Calculated properties

LDA predicts that NiSbO2 (C2221) (no spin) has a density of states within about 0.4 eV of the Fermi level of 0.726 states/eV per atom. LDA gives tetragonal TaFePt2 (I4/mmm, no. 139) (spins up-up-down) a density of states within about 0.4 eV of the Fermi level of 0.754 states/eV per atom, a spin polarisation near the Fermi level of -12.78 %, a largest spin moment on one atom of 2.183 μB and an energy relative to the parallel start of 85.29 meV per Fe atom. HSE06 predicts that triclinic Cu3AgAl3 (P1, no. 1) (P1 order with 42% unlike pairs) has a density of states within about 0.4 eV of the Fermi level of 0.227 states/eV per atom. LDA gives orthorhombic V15Ta (Cmmm, no. 65) a density of states within about 0.4 eV of the Fermi level of 1.632 states/eV per atom. r2SCAN+D3(BJ)-ATM predicts that monoclinic Ta2MoWSi2C6 (Cm, no. 8) (+2.4% biaxial strain in the (001) plane, other dimensions held) has a density of states within about 0.4 eV of the Fermi level of 0.396 states/eV per atom, an energy relative to the unstrained cell of 22.70 meV/atom and a mean in-plane stress, positive in tension of 11.76 GPa. HSE06 predicts that MnPt2Pd8 (C2/m) (spins ferromagnetic) has a density of states within about 0.4 eV of the Fermi level of 0.577 states/eV per atom, a spin polarisation near the Fermi level of -52.25 % and a largest spin moment on one atom of 4.391 μB. TASK predicts that monoclinic HfSbTe4 (C2, no. 5) has a density of states within about 0.4 eV of the Fermi level of 0.391 states/eV per atom. r2SCAN+rVV10 gives Pt10NiPd (P2/m) a density of states within about 0.4 eV of the Fermi level of 1.000 states/eV per atom, a spin polarisation near the Fermi level of -5.34 % and a largest spin moment on one atom of 1.164 μB. PBEsol gives tetragonal Ti5Mo3 (P4/mmm, no. 123) (remark: doubtful: it relaxed to a cell whose proportions differ from the given one's by over 8%) a density of states within about 0.4 eV of the Fermi level of 1.480 states/eV per atom and a highest zone-centre vibration of the computed cell of 275.2 cm⁻¹. MS1 predicts that trigonal W2Ir3Ru3 (P-3m1, no. 164) has a density of states within about 0.4 eV of the Fermi level of 0.510 states/eV per atom. r2SCAN+rVV10 predicts that IrC4N2H4Br2 (Cmmm) (remark: doubtful: a missing or small moment may come from starting with too little spin, or none) has a density of states within about 0.4 eV of the Fermi level of 0.233 states/eV per atom. GAM gives trigonal ReMo3S2Se4Te2 (P3m1, no. 156) a density of states within about 0.4 eV of the Fermi level of 0.256 states/eV per atom. HSE06 gives W3Hf2Ta3C8 (P2/m) a density of states within about 0.4 eV of the Fermi level of 0.243 states/eV per atom. Measurements on unstrained KCoF3 (P4/mmm) find an ordered moment of 3.33 μB (powder, for Co, neutron diffraction). PBEsol predicts that tetragonal KCoF3 (P4/mmm, no. 123) (+0.75% uniaxial strain along [001]) has a density of states within about 0.4 eV of the Fermi level of 0.685 states/eV per atom, a largest spin moment on one atom of 2.635 μB, an energy relative to the unstrained cell of 0.145 meV/atom and a uniaxial stress, positive in tension of 0.843 GPa. r2SCAN+SOC predicts that monoclinic Zr4Ta2SiC4 (C2/m, no. 12) (at 2 GPa) has a density of states within about 0.4 eV of the Fermi level of 0.313 states/eV per atom. r2SCAN gives triclinic Co4FePtNi12 (P-1, no. 2) (-1% uniaxial strain along [100]) a density of states within about 0.4 eV of the Fermi level of 0.931 states/eV per atom, a spin polarisation near the Fermi level of -70.16 %, a largest spin moment on one atom of 3.089 μB, an energy relative to the unstrained cell of 0.935 meV/atom and a uniaxial stress, positive in tension of -2.870 GPa. rev-vdW-DF2 gives trigonal WHfS2Te2 (P-3m1, no. 164) a density of states within about 0.4 eV of the Fermi level of 0.463 states/eV per atom. AM05 gives rhombohedral TaTi3Si4C8 (R3m, no. 160) (at 8 GPa) a density of states within about 0.4 eV of the Fermi level of 0.175 states/eV per atom. r2SCAN predicts that orthorhombic Ba2Mg6Si2Ge (Amm2, no. 38) has a density of states within about 0.4 eV of the Fermi level of 0.359 states/eV per atom. PBEsol predicts that orthorhombic Ta2PdPtGe2 (Pmc21, no. 26) has a density of states within about 0.4 eV of the Fermi level of 0.538 states/eV per atom. mBEEF gives trigonal Ca3NbFe2S9 (P-3m1, no. 164) (on the lattice of Sr3NbFe2S9) a density of states within about 0.4 eV of the Fermi level of 0.385 states/eV per atom, a spin polarisation near the Fermi level of -29.86 % and a largest spin moment on one atom of 3.294 μB. r2SCAN gives monoclinic HfTi2PdNi3P4 (Pm, no. 6) (+2% biaxial strain in the (001) plane) a density of states within about 0.4 eV of the Fermi level of 0.355 states/eV per atom, an energy relative to the unstrained cell of 9.979 meV/atom and a mean in-plane stress, positive in tension of 5.430 GPa. PBEsol gives tetragonal La2CoPtGa4Al8 (I4/mmm, no. 139) a density of states within about 0.4 eV of the Fermi level of 0.278 states/eV per atom. BLYP gives orthorhombic Au3AgIn3Sn2 (C2221, no. 20) a density of states within about 0.4 eV of the Fermi level of 0.376 states/eV per atom. vdW-DF2 predicts that monoclinic In3TiSn2O6 (C2/m, no. 12) (C2/m order with 56% unlike pairs) has a density of states within about 0.4 eV of the Fermi level of 0.192 states/eV per atom. HSE06 gives orthorhombic Hf3Ta4TiSi4 (Amm2, no. 38) (+2% biaxial strain in the (001) plane) a density of states within about 0.4 eV of the Fermi level of 0.420 states/eV per atom, an energy relative to the unstrained cell of 15.01 meV/atom and a mean in-plane stress, positive in tension of 7.003 GPa. HSE06 gives tetragonal MnCoPd2Cu8 (I4mm, no. 107) a density of states within about 0.4 eV of the Fermi level of 0.269 states/eV per atom, a spin polarisation near the Fermi level of -21.94 % and a largest spin moment on one atom of 4.189 μB. r2SCAN gives monoclinic HfZr2VN4 (C2, no. 5) a density of states within about 0.4 eV of the Fermi level of 0.296 states/eV per atom, a spin polarisation near the Fermi level of 7.10 % and a largest spin moment on one atom of 1.972 μB. r2SCAN-L predicts that orthorhombic Cu3TeF8 (C222, no. 21) has a density of states within about 0.4 eV of the Fermi level of 0.413 states/eV per atom, a spin polarisation near the Fermi level of -82.41 % and a largest spin moment on one atom of 0.317 μB. rMS-RPBEl gives cubic Ta3TiMn8Ga4 (Pm-3m, no. 221) (remark: doubtful) a density of states within about 0.4 eV of the Fermi level of 0.638 states/eV per atom, a spin polarisation near the Fermi level of -92.76 % and a largest spin moment on one atom of 1.395 μB. PBEsol gives hexagonal Mn2Fe9Co (P-6m2, no. 187) (-4.5% uniaxial strain along [0001], other dimensions held) a density of states within about 0.4 eV of the Fermi level of 1.185 states/eV per atom and a largest spin moment on one atom of 0.000 μB. PBEsol+D3(BJ) gives orthorhombic Au2Ag2SnBi (Cmcm, no. 63) a density of states within about 0.4 eV of the Fermi level of 0.356 states/eV per atom.